Computed values

- As<sub>2</sub>Se<sub>3</sub> (arsenic triselenide), atomically thin sheet, uniaxial strain ε<sub>xx</sub> = -2.4%, x ∥ shortest lattice vector: DFT (LDA) EA 4.28 eV
- GaB4N3Sb2 (space group R3m): DFT-PBEsol density of states within about 0.2 eV of the Fermi energy 0.210 states/eV per atom
- NiFe (space group R-3m): DFT-PBE total magnetic moment per atom 1.62 μB/atom [experiment: NiFe (alloy, Fm-3m): saturation moment per atom = 1.64 μB (magnetic induction)]
- orthorhombic HfTiSi<sub>2</sub>O<sub>8</sub> (space group Immm): RPBE theoretical lowest direct band-gap energy E<sub>dir</sub> 1.338 eV